Li2Pd (space group P6/mmm, no. 191) was studied in r2SCAN, where its formation energy equals -0.34 eV per atom.
LiYZn4 (space group Cmmm, no. 65) was studied in PBEsol, where its net magnetic moment equals 0.00 μB per atom.
Mg2ScSbO6 (space group R3, no. 146) was studied in HSE06, where its net magnetic moment equals 0.00 μB per atom.
Measurements on AgBiS2 (phase not stated) find a formation enthalpy of -118.6 kJ/mol, or -0.3073 eV/atom (298 K, EMF). silver bismuth sulfide (space group R-3m, no. 166) was studied in r2SCAN, where its formation energy equals -0.31 eV per atom.
Within HSE06 with spin-orbit coupling, Cs2PtAt6 (space group I4/mmm, no. 139) is found to have a band gap by HSE06 with spin-orbit coupling of 0.00 eV, an inversion energy by HSE06 (negative if inverted) of 0.38 eV and a topological band gap by HSE06 of 0.00 eV.
Ca2ScNbO6 (space group C2/m, no. 12) was studied in a symmetry test for piezoelectricity, where its size of the longitudinal piezoelectric coefficient d along c equals 0.0 pC/N, its largest coupling of a longitudinal thickness vibration equals 0.0 %, its largest longitudinal piezoelectric strain coefficient equals 0.0 pC/N, its largest longitudinal piezoelectric stress coefficient equals 0.00 C/m², its largest transverse coefficient e31,f of a clamped film equals 0.00 C/m² and its largest longitudinal piezoelectric voltage coefficient equals 0 mV m/N.
NiSi5P3 (space group F222) was studied in r2SCAN, where its volume equals 18.2 Å³ per atom.
Within r²SCAN+rVV10, indium disilicate (space group C2/m, no. 12) is found to have a net magnetic moment of 0.00 μB per atom.
NiPtS2 (space group Pmmm, no. 47) was studied in r2SCAN, where its volume equals 17.1 Å³ per atom.
As measured, Cs2S2 (Immm) has a volume of 43.97 Å³/atom (diffraction). dicesium disulfide (space group Pbam, no. 55) was studied in r²SCAN+rVV10, where its volume equals 33.7 Å³ per atom.
Within r2SCAN, Ti3Rh5 (space group P21/m) is found to have a root-mean-square Fermi velocity of 2.49 10⁵ m/s.
Within r²SCAN+rVV10, P3NS3 (space group R3) is found to have a net magnetic moment of 0.00 μB per atom.